According to MS0, ZrSi2 in P6422 has a volume per atom of 16.6 Å3/atom. Measurements on ZrSi2 (Cmcm) find a volume of 16.71 Å³/atom (diffraction). At the hybrid DFT (HSE06) level, CmO<sub>2</sub> in Fm-3m shows a net spin moment of 2.00 μ_B/atom.